DFT results

Q: What does r2SCAN give for H2 Mn1 N6 V11 in Pm, #6?
A: The crystal density is 6.17 g/cm^3, the formation energy with respect to competing phases is 42 meV/atom, the cohesive energy is 5.33 eV/atom and the density of states at the Fermi level is 0.48 per eV per atom.

Task: estimate the r2SCAN result for Cd1 Co3 S4 in P$\bar{4}$3m, #215.
Answer: maximum local magnetic moment 2.32 Bohr magnetons, magnetic polarization J 0.00 T and E(lowest non-FM order) − E(FM) -133 meV per magnetic atom

Q: What does r2SCAN+U+rVV10 give for NiSiO$_3$ (nickel metasilicate) in P$\bar{6}$2m, #189 (spin-restricted)?
A: The formation enthalpy is -2.07 eV/atom.

Q: What does r2SCAN+U give for Ir1 Mn2 O6 in Pm, #6?
A: The crystal density is 5.52 g/cm^3, the formation energy with respect to competing phases is 486 meV/atom and the density of states at the Fermi level is 0.13 per eV per atom.

Q: What does r2SCAN give for alpha-NaVO3 in C2/c?
A: The mean atomic volume is 13.8 Å³ per atom.
Experiment gives NaVO3 (Cc) a volume of 13.74 Å³/atom (diffraction).

Q: What does HSE06 give for MgSiO$_3$ (magnesium metasilicate) in P$\bar{1}$, #2?
A: The calculated E$_g$ (direct) is 6.73 eV.
When MgSiO3 (enstatite, Pbca) is measured, the band gap is 8.8 eV (300 K, normal-incidence specular reflectance).

Q: What does r2SCAN give for Al1 Sc2 Zr1 in P4/mmm, #123?
A: The formation enthalpy is -0.25 eV/atom.

Q: What does r2SCAN+rVV10 give for N4 Sc2 Sn3 in P3m1, #156?
A: The crystal density is 5.28 g/cm^3, the formation energy with respect to competing phases is 54 meV/atom, the cohesive energy is 5.18 eV/atom and the density of states at the Fermi level is 0.17 per eV per atom.